Task: estimate the PBEsol result for a sheet of GeSnS2Se2 (+2.4% biaxial strain in its plane).
Answer: mean nearest-neighbour distance 2.534 angstrom, thickness d from the bottommost to the topmost atom 3.128 angstrom, minimum first-shell coordination distance d_min of Ge 2.500 angstrom and maximum first-shell bond length around germanium 2.558 angstrom

Task: estimate the TPSS result for Pb2ZrTiO6 (space group P4/mmm) (at 2.5 GPa).
Answer: calculated E_gap 2.3 eV

In the lab, unstrained CoB (Pnma) shows a volume of 7.86 Å³/atom (diffraction).
Task: estimate the LDA result for CoB (space group Cmcm) (+2.4% uniaxial strain along [100]).
Answer: V/N 7 Å³/atom

Task: estimate the PBE result for Cu2InAlSe4 (space group P-3m1).
Answer: formation energy -0.4 eV/atom

Experiment gives LuOs2Si2 (I4/mmm) a = 4.12, c = 9.573 Å.
Task: estimate the PBE result for LuOs2Si2 (space group I4/mmm).
Answer: crystal density 12.27 g/cc, mean nearest-neighbour distance 2.549 angstrom, a-axis lattice constant 4.156 angstrom, c lattice constant 9.583 angstrom and average distance from the Lu site to its 18 nearest neighbors 3.220 angstrom

Task: estimate the PBEsol result for CrMoO6 (space group P4/mmm).
Answer: V/N 13 Å³/atom

Q: What does PW91 give for Ag3Cu3Al2 (space group Pm) (on the lattice of Ag3Cu3Sn2)?
A: The near-Fermi-level density of states (DOS, window half-width ≈ 0.2 eV) is 0.335 states/eV per atom.

Experiment gives unstrained BaTiO3 (Pm-3m) a band gap of 3.41 eV (thermal gap from high-temperature equilibrium conductivity (above 600 C), conductivity minimum vs PO2).
Task: estimate the r²SCAN result for cubic BaTiO3 (space group Pm-3m) (-1.5% biaxial strain in the (001) plane).
Answer: calculated E_g^dir 2.263 eV

Q: What does AM05 give for MgZn (space group Pm-3m) (at 2.5 GPa)?
A: The V/N is 17 Å³/atom.

Q: What does PBEsol give for NiSi (space group Fm-3m)?
A: The near-Fermi-level density of states (DOS, window half-width ≈ 0.2 eV) is 0.568 states/eV per atom, the average band velocity magnitude at E_F is 8.158 10⁵ m/s and the total energy with respect to the Pmmn structure is 511.5 meV atom⁻¹.

In the lab, BN (F-43m) at ambient pressure shows a volume of 5.91 Å³/atom (diffraction).
Task: estimate the vdW-DF-cx result for BN (space group P-6m2) (at 8 GPa).
Answer: V/N 8 Å³/atom

In experiments on HfN (cubic, Fm-3m), the density is 13.9 g/cm³.
Q: What does PBE give for HfN (space group P-6m2)?
A: The crystal density is 13.18 g/cc, the mean nearest-neighbour distance is 2.308 angstrom, the a-axis lattice constant is 3.100 angstrom, the c lattice constant is 2.914 angstrom and the average distance from the Hf site to its 6 nearest neighbors is 2.308 angstrom.

Task: estimate the LDA result for SnGeTe2 (space group Cm) (-1% biaxial strain in the (100) plane).
Answer: V/N 28 Å³/atom

Q: What does PBE give for AlTaO4 (space group I-4m2) (-3% biaxial strain in the (001) plane, other dimensions held) (remark: without LO-TO splitting)?
A: The ω_max(Γ) is 815 cm^-1.

Q: What does LDA give for Fe2Co3Cu3 (space group P4mm) (+3.6% biaxial strain in the (001) plane)?
A: The calculated E_gap is 0.0 eV.

Task: estimate the PBE result for Mg2ZnSTe2 (space group P3m1).
Answer: crystal density 3.801 g/cc, mean nearest-neighbour distance 2.603 angstrom, a-axis lattice constant 4.335 angstrom, c lattice constant 10.77 angstrom and average distance from the Mg site to its 4 nearest neighbors 2.715 angstrom

Task: estimate the r2SCAN+rVV10 result for Ti3IrSi4 (space group Pm).
Answer: near-Fermi-level density of states (DOS, window half-width ≈ 0.2 eV) 0.487 states/eV per atom

Task: estimate the LDA result for YGaAlN3 (space group Cm) (remark: doubtful: it includes the strain energy of another functional's geometry).
Answer: formation energy -1.6 eV/atom

Q: What does PBE give for tetragonal perovskite KNbO3 (-0.8% biaxial strain in the (001) plane) (remark: doubtful)?
A: The lowest optical-branch frequency at the BZ center (negative for an imaginary mode) is 22.34 cm^-1.

Q: What does PBE give for CaPd2Ge2 (space group I4/mmm) (remark: doubtful: it includes the strain energy of another functional's geometry)?
A: The formation energy is -0.7 eV/atom.

Task: estimate the r²SCAN result for HoFe2Sn2 (space group I4/mmm) (remark: doubtful: it includes the strain energy of another functional's geometry).
Answer: formation energy -0.2 eV/atom

In experiments on La2O3 (Ia-3), the volume is 18.62 Å³/atom (diffraction).
Q: What does revPBE give for hexagonal La2O3 (space group P-3m1)?
A: The V/N is 17 Å³/atom.

Task: estimate the rev-vdW-DF2 result for GeSb2S4 (space group R3m) (+3% uniaxial strain along [11-20]).
Answer: average Poisson strain -1.017 %

Task: estimate the PBE result for In4Ga3PAs6 (space group R3m).
Answer: a-axis lattice constant 4.222 angstrom, c lattice constant 72.54 angstrom, crystal density 5.111 g/cc, mean nearest-neighbour distance 2.548 angstrom, minimum first-shell coordination distance d_min of In 2.576 angstrom and maximum first-shell bond length around indium 2.676 angstrom